DFT results

Compound	Space group	Case	Method	Remark	Result	expt.
BPt4Si	C2/m	-	HSE06	-	formation energy per atom -0.59 eV/atom	-
HfZrS2Se2	P2/m	-	vdW-DF2	-	formation energy per atom -1.57 eV/atom	-
ordered Hf0.5Zr0.5Ag2	Immm	-	vdW-DF3-opt1	doubtful: it includes the strain energy of another functional's geometry	formation energy per atom -0.09 eV/atom	-
GeIr	F-43m	-	WC	-	DOS within ~0.2 eV of EF 0.419 states/eV per atom; average vF 7.890 10⁵ m/s	-
Ge3PbTe4	R-3m	-	N12	-	formation energy per atom -0.10 eV/atom	-
As2BaO8Ti	C2/m	-	HSE06	-	computed minimum direct band gap 4.406 eV; median optical transition energy 10.86 eV	-
CdIrRh6	P4/mmm	fixed IrRh6Zn cell	r²SCAN	-	bulk modulus K 312 GPa	-
FNb2O7Sb	Cmmm	ε_biax = +3% in the (001) plane	HSE06	-	longest F–X distance (X = first-shell neighbor) 2.184 angstrom; strain along the (001) plane normal -0.473 %	-
AuCs3K2Sb2	R-3m	-	r²SCAN	-	formation energy per atom -0.63 eV/atom	-
AuSnBi	R-3m	-	rVV10	-	formation energy per atom 0.02 eV/atom	-
AgCu2Zn	P4/mmm	-	HSE06	-	average volume per atom 14.0 Å³ per atom	-
Ag2Cs2Se4Zr	C222	C222 atomic arrangement with 50% mixed pairs	r²SCAN	-	E_rel (reference: C222 ordering, 100% unlike pairs) 36.31 meV atom⁻¹	-
Na2BrI	-	sheet, on the lattice of Ag2BrI	PBEsol	doubtful	ionization energy 5.95 eV	-
LaAgZn2	Fm-3m	-	HSE12	-	computed Eg 0.00 eV	-
AuPdNiGa	Pmmm	-	LDA	-	DOS within ~0.2 eV of EF 0.350 states/eV per atom; average vF 2.499 10⁵ m/s	-
NiO	Fm-3m	+1.6% biaxial strain in the (001) plane, other dimensions held	revTPSS	not the ground state	DOS within ~0.2 eV of EF 0.166 states/eV per atom; average vF 2.145 10⁵ m/s; spin polarization near EF 37.39 %; maximum site-projected spin moment 1.641 μ_B; strain energy Es 6.211 meV atom⁻¹; direction-averaged in-plane stress σip (positive for tension) 7.140 GPa	NiO (Fm-3m): ordered moment = 1.94 μB (for Ni, at 2 K, by neutron diffraction, on a powder)